Calculated properties

compound, symmetry, case, functional, remark, result, measured
Ruddlesden–Popper Li2Nb2O7Sr, I4/mmm, +1.5% biaxial strain in the (001) plane, PBEsol, -, lattice constant a 4.006 angstrom; lattice constant c 17.63 angstrom; density ρ 4.686 g/cm^3; mean nearest-neighbour (NN) spacing 2.035 angstrom; minimum distance from Sr to its nearest neighbors 2.751 angstrom; longest Sr bond length in the first coordination shell 2.833 angstrom, "unstrained Li2Nb2O7Sr (I4/mmm): a = 3.958, c = 18.011 Å (diffraction)"
simple cubic Bi, Pm-3m, -, r²SCAN, -, DOS within ~0.2 eV of EF 0.545 states/eV per atom; average Fermi velocity 17.40 10⁵ m/s, -
rhombohedral Cr3Li4NiO8, R-3m, -, PBEsol, not the ground state, highest spin moment of any atom 2.578 Bohr magnetons, -
trigonal CdHgTe2, P3m1, -, PBE, -, frequency of the lowest Γ-point optical mode (negative values denote imaginary frequencies) 20.61 cm⁻¹, -
rhombohedral GePt2SiTi2, R3m, -, PW91, -, CBM effective mass 0.54 m0, -
monoclinic Al6GaN8Y, C2/m, -, SCAN, -, V/N 9.3 Å3/atom, -
Ga3PAs2, Imm2, -, GFN1-xTB (tight binding), -, V/N 23.5 Å3/atom, -
monoclinic O6RuSr2Zr, C2/m, -1.5% uniaxial strain along [100], PBE, -, DOS within ~0.2 eV of EF 0.269 states/eV per atom; spin polarization near EF -98.31 %; highest spin moment of any atom 1.343 Bohr magnetons; E(ε) − E(0) 1.789 meV per atom; σ_uniaxial (tensile > 0) -2.892 GPa, -
FeCoNi, Amm2, -, MACE-MPA-0 (machine-learned potential), -, V/N 11.4 Å3/atom, -
tetragonal AlO4V2, I41/amd, -1.5% biaxial strain in the (001) plane, LDA, -, highest spin moment of any atom 2.128 Bohr magnetons, -
Ag2CuAl, P2/m, -, PBEsol+D3, doubtful: it includes the strain energy of another functional's geometry, relative energy vs. the Cm ordering with 100% heteroatomic pairs 13.15 meV per atom, -
BeZnS2, R3m, +1% biaxial strain in the (0001) plane, AM05, -, theoretical bandgap 2.93 eV, -
CoNiGeSi, Pm, -, PBE, -, V/N 12.8 Å3/atom, -
ScNbO4, P-4m2, -, MACE-MPA-0 (machine-learned potential), -, V/N 10.9 Å3/atom, -
NaNiVO4, Cmcm, -, PBE+U, -, highest spin moment of any atom 1.800 Bohr magnetons, -
rhombohedral CdS5Zn4, R3m, -, PBEsol, -, V/N 20.2 Å3/atom, -